Simulation summary

compound	symmetry	case	theory	remark	result	experiment
Hf3SSe2Te3	P3m1	-1.6% equibiaxial strain in (0001)	r2SCAN+rVV10	-	N(E) within ~0.2 eV of E_F 0.185 states/eV per atom; E_strain 4.929 meV atom⁻¹; average in-plane normal stress (+ tensile, − compressive) -1.753 GPa	-
Ba2BiBr	R-3m	-	DD-RSH-CAM	-	computed band gap 1.6 eV	-
KTiSe2	C2/c	-	r2SCAN	doubtful	directionally averaged hole effective mass (harmonic mean) 3.393 m_e	-
KInP2S7	C2	at 2 GPa	PBEsol	-	effective mass of electrons 1.02 m_e	-
VRh	P4/mmm	+2% uniaxial deformation along [100]	PET-OMat-S (machine-learned potential)	-	E_strain 4.620 meV atom⁻¹; longitudinal stress in uniaxial tension (+) or compression (−) 5.382 GPa	-
Ca2ScMoO6	C2/m	-	LDA	-	N(E) within ~0.2 eV of E_F 0.396 states/eV per atom	-
Ta4CrW3N4	I4mm	+3% biaxial strain in the (001) plane	v2-sregTM	-	N(E) within ~0.4 eV of E_F 0.337 states/eV per atom	-
La2Pt8P	Amm2	-	PBEsol	-	N(E) within ~0.4 eV of E_F 0.451 states/eV per atom	-
Cd2ZnS2Se	P3m1	pressure: 3 GPa	PBEsol	-	volumetric strain -4.333 %	-
HfSHCl	R3m	-	RPA@r2SCAN	-	E_f -1.5 eV atom⁻¹	-
Li3VO4	P2/c	-3% uniaxial deformation along [010]	HSE06	-	V/N 8 Å3/atom	unstrained Li3VO4 (Pmn21): volume = 10.65 Å³/atom (diffraction)
Cs2NbCl4I2	I4/mmm	-	r2SCAN	-	computed band gap 0.0 eV	-